DFT results

Calculations on HfMoCo2Si2 (Pmc21) (+1.5% biaxial strain in the (001) plane) with DFT (PBE) yield a volume of 14 Å³ per atom. Calculations on magnesium phosphide (#164) with SevenNet-0 (machine-learned potential) yield a volume of 20 Å³ per atom. Experiment gives Mg3P2 (Pn-3m) a volume of 20.75 Å³/atom (diffraction).